Calculated properties

* triclinic K5SrNa2Ag4As4 (P1), middle pair: HSE06 theoretical widest gap near the Fermi level 1.280 eV, theoretical gap between filled and empty levels 0.000 eV
* In3Se (R-3m), (10-10) surface, 5.7 Å film: HSE06 theoretical band gap 0.00 eV
* rhombohedral Sr2NiCu (R3m): MACE-MPA-0 (machine-learned potential) volume 30.6 Å³/atom
* hexagonal La3Ga (P6_3/mmc), Al_Ga center, 1 in 6: HSE06 (remark: doubtful: it includes the strain energy of another functional's geometry) substitution energy 0.25 eV
* HfTi3Si4 (Pmc21), (110) surface, 8.3 Å film: PBEsol surface energy 2.46 J/m2
* BeCdSe2 (Pna21), (100) surface, 13.5 Å film: HISS electron affinity 3.42 eV
* hexagonal Mg3Ru2PtSn3 (P-62m), (10-10) surface plane, 19.4 Å film: HSE06 work function 4.17 eV
* SrH2F4 (Fddd): HSE06 onset of strong absorption (10 per μm) 10.65 eV, reflectance at 589 nm 2.202 %, refractive index at 589 nm 1.349, extinction coefficient at 589 nm 0.000, refractive index at 193 nm 1.394, extinction coefficient at 193 nm 0.000
* triclinic Re2SeTe3 (P-1): r²SCAN+D3(BJ) volume 24.6 Å³/atom
* YRh6Si4 (P-6m2), Fe substituting for Rh (4-fold site), 1 in 18: OFR2 density of states within about 0.4 eV of the Fermi level 0.424 states/eV per atom
* rhombohedral Pb6SnTe7 (R-3), Cl_Te center (next to 5 Pb and 1 Sn), 1 in 14: r2SCAN (remark: doubtful) substitution energy -0.54 eV
* cubic CuSbF6 (Fm-3m), P_Sb center, 1 in 4: PET-OMat-S (machine-learned potential) substitution energy -1.23 eV
* tetragonal HfFe4Al8 (I4/mmm), Zn_Al center (12-fold site), 1 in 32: r2SCAN (remark: doubtful) substitution energy 0.56 eV
* Pd (Fm-3m), Re substituting for Pd, 12.5% Re: r2SCAN density of states within about 0.4 eV of the Fermi level 1.167 states/eV per atom, spin polarisation near the Fermi level 6.06 %, largest spin moment on one atom 1.261 μB
* MgGaAlSe2S2 (C2): LDA volume 22.5 Å³/atom
* NaMgIrH6 (F-43m), neutral H vacancy, 36-atom cell, from the pure elements: LDA (remark: doubtful: it includes the strain energy of another functional's geometry) formation energy 1.85 eV
* GaCl (C2/m), sheet, 1 layer: LDA hole mass (harmonic mean over directions) 0.097 m_e
* Zr4S2Se5Te (P3m1), O substituting for S (site 1 of 2), 1 in 6: MACE-MPA-0 (machine-learned potential) (remark: doubtful: it includes the strain energy of another functional's geometry) substitution energy -2.40 eV
* rhombohedral FeCo4Ni2 (R3m): LDA (remark: doubtful: it includes the strain energy of another functional's geometry) formation energy 0.04 eV/atom
* trigonal Hf3FeCo2 (P-3m1), Hf_Fe⁰ center, 36-atom cell: r2SCAN mean outward shift of the defect site's first shell of neighbours 0.112 Å, largest shift of a host atom 0.119 Å
* monoclinic B7N4P3 (Cm): rVV10 electron effective mass 0.47 m_e
* monoclinic SrTiO3 (P2_1/m): r2SCAN volume 16.4 Å³/atom [experiment: SrTiO3 (Pm-3m): volume 11.91 Å³/atom (diffraction)]
* monoclinic SnGe5Si8 (Cm), V_Si⁰ center (site 4 of 8), 42-atom cell: TM (remark: doubtful: the moment doesn't fit the electron count, so bands are partly filled on this k-mesh) theoretical gap between filled and empty levels 0.000 eV
* AuCu2In4, (100) film, about 11 Å thick (on the ordered crystal's own axes), with Sn for the outermost In: vdW-DF2 theoretical band gap 0.00 eV
* monoclinic KNaZnO2 (C2/c), (001) surface plane, 4.4 Å film: HSE12 ionization potential 4.81 eV
* monoclinic HfSi2 (C2/c), Nb_Hf center, 1 in 10: r2SCAN density of states within about 0.4 eV of the Fermi level 0.273 states/eV per atom
* rhombohedral HfZr3NbN5 (R3m), V_Zr⁰ center (site 3 of 3), 30-atom cell, from the pure elements: HSE06 (remark: doubtful: it includes the strain energy of another functional's geometry) formation energy 2.68 eV
* orthorhombic Sr3VN3 (Cmcm), v_Sr⁰ center (site 1 of 2), 28-atom cell, from the pure elements: PBEsol formation energy 2.42 eV
* tetragonal Y3Ru2Ni (P4/mmm): LDA (VWN) density of states within about 0.2 eV of the Fermi level 0.392 states/eV per atom
* hexagonal Mg3NiIn3Ge2 (P-62m), (10-10) surface plane, 12.5 Å film: PBEsol work function 3.89 eV
* orthorhombic SrAuGa2Sn (Imm2), (100) surface plane, 8.7 Å film: r2SCAN mean distance to the nearest neighbour 2.780 Å, distance between the film's outermost nuclei 7.001 Å, shortest distance between two atoms 2.572 Å
* orthorhombic Y4RhNi3 (Pmm2), Fe_Ni center (site 1 of 3), 1 in 12: r2SCAN lattice constant a 3.891 Å, lattice constant b 4.031 Å, lattice constant c 10.51 Å, mean distance from the doped site to its 2 nearest neighbours 2.310 Å, change in volume per atom 0.993 %